{"formula": "wurtzite ZnSe", "sg": "P63mc", "xc": "PBEsol", "remark": "doubtful", "static dielectric constant": 10.0, "measured": "ZnSe (phase not stated): static permittivity = 9.1 (single crystal, low frequency, cubic)"}
{"formula": "orthorhombic C4 Co1 Sc3", "sg": "Immm, #71", "case": "biaxially strained by -2% in the (001) plane", "xc": "PBE", "longest Co–neighbour distance in the first coordination sphere [Å]": 2.049, "strain along the (001) plane normal [%]": 1.130}
{"formula": "GaAl2B3N6", "sg": "Cm", "xc": "r2SCAN+D3(BJ)", "calculated minimum direct band gap [eV]": 2.712}
{"formula": "tetragonal Co4 Ni1 Si10", "sg": "I4/mmm, #139", "xc": "PBEsol", "V/N [Å^3/atom]": 12.6}
{"formula": "IrCuAl", "sg": "F-43m", "xc": "PBEsol", "density [g cm⁻³]": 10.51, "⟨dNN⟩ [Å]": 2.439, "cell length a [Å]": 5.632, "mean bond length between the Ir site and its 4 nearest neighbours [Å]": 2.439}
{"formula": "Ag6InSn", "sg": "Pmm2", "xc": "r2SCAN", "V/N [Å^3/atom]": 19.2}
{"formula": "orthorhombic Cr1 La2 Sc1", "sg": "Pmm2, #25", "xc": "LDA", "ΔEf [eV per atom]": 0.58}
{"formula": "hexagonal C2 Nb1 Si1", "sg": "P63mc, #186", "xc": "r2SCAN+rVV10+SOC", "V/N [Å^3/atom]": 12.3}
{"formula": "S8 Sn3 Ti1", "case": "isolated sheet", "xc": "PBEsol", "ionization potential (IP) [eV]": 6.39}
{"formula": "AgAu3Cu2Sn2", "sg": "Pm", "case": "+3% biaxial strain in the (001) plane, other dimensions held", "xc": "PBE", "density of states N(E) averaged over approximately EF ± 0.2 eV [states/eV per atom]": 0.327, "total energy per atom referenced to zero strain [meV per atom]": 18.66, "mean in-plane stress σ∥ (positive = tensile) [GPa]": 5.038}
{"formula": "rhombohedral Al1 Ga1 In2 O6", "sg": "R3, #146", "xc": "SevenNet-0 (machine-learned potential)", "shear modulus (VRH average) [GPa]": 68.41, "Young's modulus (Voigt–Reuss–Hill average) [GPa]": 181.7, "c11 [GPa]": 299.8, "c12 [GPa]": 157.0, "c13 [GPa]": 112.4, "c33 [GPa]": 241.6}
{"formula": "orthorhombic Ni2 Sn3 Tb1", "sg": "Pbcm, #57", "xc": "PBE", "remark": "4f levels left out", "calculated gap between occupied and unoccupied bands at the sampled k-points (may overestimate the band gap, reported as 0 below 0.1 eV) [eV]": 0.00}
{"formula": "tetragonal Ge4 Pb1 Si2 Sn1", "sg": "I-4, #82", "case": "biaxially strained by +2% in the (001) plane", "xc": "PBEsol", "total energy per atom referenced to zero strain [meV per atom]": 5.719, "mean in-plane stress σ∥ (positive = tensile) [GPa]": 1.842}
{"formula": "orthorhombic Mo1 O9 W2", "sg": "Cmmm, #65", "case": "biaxially strained by +1.5% in the (100) plane", "xc": "PBEsol", "calculated VBM–CBM gap [eV]": 0.22}
{"formula": "WHfO4", "sg": "Cmmm", "xc": "MACE-MPA-0 (machine-learned potential)", "remark": "doubtful: it relaxed to a cell whose proportions differ from the given one's by over 8%", "V/N [Å^3/atom]": 12.7}
{"formula": "monoclinic Cl8 Hg1 K4 Zn1", "sg": "Pm, #6", "xc": "vdW-DF-cx", "V/N [Å^3/atom]": 29.3}
{"formula": "trigonal Al1 As3 In2", "sg": "P3m1, #156", "case": "-3.6% strain along the [11-20] axis, no transverse cell relaxation", "xc": "MACE-MPA-0 (machine-learned potential)", "total energy per atom referenced to zero strain [meV per atom]": 11.23, "σ_uniaxial (tensile > 0) [GPa]": -3.772}
{"formula": "C14 NbFe2", "case": "ε_biax = -4.5% in the (0001) plane, all other strains zero", "xc": "LDA", "density of states N(E) averaged over approximately EF ± 0.4 eV [states/eV per atom]": 1.220, "spin polarization around the Fermi energy [%]": 4.00, "maximum site-projected spin moment [μB]": 0.414}
{"formula": "hexagonal N6 Nb5 Ta1", "sg": "P-6m2, #187", "xc": "PBE", "density of states N(E) averaged over approximately EF ± 0.4 eV [states/eV per atom]": 0.207}
{"formula": "tetragonal Se1 Te2 Zn3", "sg": "I-4m2, #119", "case": "+1.2% [001] uniaxial strain", "xc": "rev-vdW-DF2", "calculated minimum direct band gap [eV]": 0.951}
{"formula": "open-framework elemental silicon (Si24)", "case": "ε_biax = +3% in the (100) plane, all other strains zero", "xc": "spline MEAM (force field)", "total energy per atom referenced to zero strain [meV per atom]": 24.86, "mean in-plane stress σ∥ (positive = tensile) [GPa]": 4.273}
{"formula": "orthorhombic Au2 Cu1 In1 Sn4", "sg": "Pmn21, #31", "case": "at 0.5 GPa", "xc": "r2SCAN", "density of states N(E) averaged over approximately EF ± 0.4 eV [states/eV per atom]": 0.376}
{"formula": "rhombohedral N2 Si1 Ti1", "sg": "R-3m, #166", "case": "at 15 GPa", "xc": "WC", "density of states N(E) averaged over approximately EF ± 0.2 eV [states/eV per atom]": 0.140}
{"formula": "tetragonal Ag1 Co1 Zr4", "sg": "I422, #97", "xc": "MACE-MPA-0 (machine-learned potential)", "ΔEf [eV per atom]": -0.06}
{"formula": "rhombohedral ordered Ti0.5Zr0.5O2", "sg": "R-3m, #166", "case": "at 3 GPa", "xc": "PBEsol", "electron band mass [m₀]": 0.90}
{"formula": "orthorhombic O6 Sn1 Sr2 Zr1", "sg": "Pmm2, #25", "xc": "SevenNet-l3i5 (machine-learned potential)", "remark": "without LO-TO splitting", "highest Γ-point phonon frequency [1/cm]": 742}
{"formula": "hexagonal K6 Se4 Zn1", "sg": "P63mc, #186", "case": "at 1 GPa", "xc": "r2SCAN", "cell length a [Å]": 10.09, "unit-cell parameter c [Å]": 7.734, "density [g cm⁻³]": 3.003, "⟨dNN⟩ [Å]": 2.905, "shortest Se nearest-neighbour distance [Å]": 2.511, "longest Se–neighbour distance in the first coordination sphere [Å]": 2.519}
{"formula": "rock salt yttrium monotelluride", "xc": "PBE", "density of states N(E) averaged over approximately EF ± 0.2 eV [states/eV per atom]": 0.606, "mean carrier speed at the Fermi energy [10⁵ m/s]": 7.551, "shear modulus (VRH average) [GPa]": 22.00, "Young's modulus (Voigt–Reuss–Hill average) [GPa]": 59.05, "total energy with respect to the P-6m2 structure [meV per atom]": -12.32}
{"formula": "tetragonal Hf1 O6 Pb2 Zr1", "sg": "P4/mmm, #123", "case": "at 5 GPa", "xc": "PBE", "V/N [Å^3/atom]": 14.1}
{"formula": "trigonal ordered Ga0.625Al0.375N", "sg": "P3m1, #156", "xc": "WC", "calculated VBM–CBM gap [eV]": 2.46}
{"formula": "trigonal Ag2 Al1 Cu1", "sg": "P3m1, #156", "case": "at 5 GPa", "xc": "PBE", "density of states N(E) averaged over approximately EF ± 0.2 eV [states/eV per atom]": 0.203}
{"formula": "21R-SiC", "sg": "R3m", "case": "+0.75% uniaxial strain along [1-100]", "xc": "Tersoff (force field)", "V/N [Å^3/atom]": 10.1, "measured": "unstrained SiC (P3m1): volume = 10.34 Å³/atom (diffraction)"}